Formula & Space group & Case & experimental value & Theory & Remark & Mean atomic volume [Å3/atom] \\
\hline
F$_6$NaRu & #148 & biaxial ε$_∥$ = +0.5%, (0001) plane & - & PBEsol & doubtful: it relaxed to a cell whose proportions differ from the given one's by over 8% & 16.8 \\
La$_2$SbScTe$_6$ & #8 & - & - & MACE-MPA-0+D3(BJ) (machine-learned potential) & - & 34.5 \\
Al$_3$Ru$_2$ & #164 & - & - & HSE06 & - & 15.1 \\
AgAu$_2$In$_6$Ni$_3$ & #148 & biaxial ε$_∥$ = +4.5%, (0001) plane & - & r²SCAN+SOC & - & 20.9 \\
AsB$_5$N$_2$P$_2$ & #119 & - & - & GFN1-xTB (tight binding) & - & 9.7 \\
Al$_3$Cu$_3$NbTa & #99 & biaxial ε$_∥$ = -3%, (001) plane & - & r2SCAN & - & 14.2 \\
AuPt$_2$Zn$_5$ & #139 & - & - & PBEsol & - & 14.4 \\
In4Te3 & R-3m & - & In4Te3 (Pnnm): volume 31.62 Å³/atom (diffraction) & PBEsol & - & 29.5 \\
diamond cubic Si & - & - & volume 20.02 Å³/atom (diffraction) & PET-MAD-S 1.6 (machine-learned potential) & - & 20.2 \\
HgMgTe$_3$Zn & #3 & - & - & LDA & - & 28.0 \\
elpasolite AgBiBr$_6$Cs$_2$ & - & 6 GPa & - & PBEsol & - & 30.2 \\
Sc2Nb2O7 & C2/m & - & - & r2SCAN & - & 13.7 \\